DFT results

Calculations on a neutral vacant As site (Vac_As) (site 4 of 4) in InGa4NAs4 (space group R3m, no. 160) (40-atom cell) with SCAN+rVV10 yield a calculated energy gap between occupied and unoccupied states of 0.000 eV.

With HISS, we obtain for a substitutional Br impurity at the O site (Br_O) (site 1 of 3) in SiO2 (space group C2/c, no. 15) (8.33% Br) (remark: doubtful) a calculated largest gap near E_F of 3.214 eV. As measured, undoped SiO2 (amorphous) has a band gap of 8.9 eV (approximate).

With r²SCAN+D3(BJ)-ATM, we obtain for ZrAuGa(010) surface (space group Pnma, no. 62) (8.0 Å film) a work function φ of 4.2 eV.

With HSE06, we obtain for the (10-10) surface of Hf3IrAl3Si2 (space group P-62m) (17.0 Å film) a calculated band gap of 0.0 eV.

With r2SCAN, we obtain for Sr5Ge2Si (space group I4/mcm, no. 140) a unit cell dimension a of 8.147 angstrom and a c-axis lattice parameter of 15.77 angstrom.

Calculations on a substitutional Mo impurity at the Zn site (Mo_Zn) in Ti2ZnN (space group P63/mmc, no. 194) (1 in 8) with MACE-MPA-0 (machine-learned potential) yield a substitution energy of 0.5 eV.

Calculations on PbSnS2(10-10) surface (space group P-3m1, no. 164) (4.7 Å film) with r2SCAN yield a surface energy of 0.2 J m-2.

With HSE06, we obtain for a neutral native Ir interstitial (Ir_i) in La2TiIr4Ge3 (space group P-4m2, no. 115) (30-atom cell) a DOS near E_F (about ±0.4 eV) of 0.396 states/eV per atom.

Calculations on TiMoCu (space group P4/nmm) with PBEsol yield a DOS near E_F (about ±0.4 eV) of 0.574 states/eV per atom.

With N12, we obtain for a substitutional Pb impurity at the Fe site (Pb_Fe) in FeVO4 (space group Pnc2, no. 30) (1 in 4) (remark: not the ground state) a net spin magnetic moment per cell of 14 Bohr magnetons and a largest atomic spin magnetic moment of 3.701 Bohr magnetons.

With HSE06, we obtain for P substituting for S (site 1 of 4) in Li2CoGeS4 (space group Pc) (1 in 16) a substitution energy of 2.5 eV.

Calculations on CaRhZn(010) surface (space group Pnma, no. 62) (13.1 Å film) with HSE06 yield a work function φ of 3.4 eV.

Calculations on a neutral native Y interstitial (Y_i) in Y2Au3AgGa4 (space group P-4m2, no. 115) (30-atom cell) with r²SCAN+SOC yield a DOS near E_F (about ±0.4 eV) of 0.356 states/eV per atom.

With HLE17, we obtain for Te substituting for P (site 2 of 2) in CdP2 (space group Pna21) (1 in 16) a calculated largest gap near E_F of 1.215 eV and a calculated energy gap between occupied and unoccupied states of 0.000 eV. Experimentally, undoped CdP2 (P43212) has a band gap of 2.02 eV (single crystal, 293 K).

Calculations on a neutral Ti vacancy in TiTaCr4 (space group F-43m) (24-atom cell, from the pure elements) with LAK (remark: doubtful: it includes the strain energy of another functional's geometry) yield a formation enthalpy of 5.3 eV.

With LDA, we obtain for ScAsSe(001) surface (space group Pnma, no. 62) (18.1 Å film) a calculated band gap of 0.2 eV.

Calculations on a substitutional Sb impurity at the Te site (Sb_Te) in SnMoSe3Te (space group P3m1, no. 156) (1 in 4) with rVV10 yield a DOS near E_F (about ±0.4 eV) of 0.385 states/eV per atom.

Calculations on the (100) surface of InSb (space group P42/mnm) (11.9 Å film) with r2SCAN yield an ionization potential of 4.9 eV. Measurements on InSb (F-43m) find an ionisation energy of 4.77 eV (photothreshold).

With r2SCAN, we obtain for Ba2Sr2PbGeS8 (space group Pm, no. 6) an average volume per atom of 28 Å³/atom.

Calculations on Mg2Au3Ag4 (space group C2/m, no. 12) with HSE06 yield a calculated band gap of 0.0 eV.

Calculations on neutral antisite Ge on the Pd sublattice (Ge_Pd) (site 3 of 3) in Sr2Pd4CuGe3 (space group P-4m2, no. 115) (30-atom cell, from the pure elements) with HSE06 (remark: doubtful: it includes the strain energy of another functional's geometry) yield a formation enthalpy of 0.5 eV.

Calculations on GaSi3C3N (space group Pm, no. 6) with r2SCAN yield a unit cell dimension a of 5.072 angstrom, a b-axis lattice constant of 3.092 angstrom and a c-axis lattice parameter of 5.364 angstrom.

Calculations on Ga2TeSe (space group C2/m) with MS0 yield a directional harmonic mean hole mass ⟨1/m_h*⟩⁻¹ of 0.304 m₀.

Calculations on SrHgO2(11-20) surface (space group R-3m, no. 166) (11.5 Å film) with SevenNet-l3i5 (machine-learned potential) yield a surface energy of 0.5 J m-2.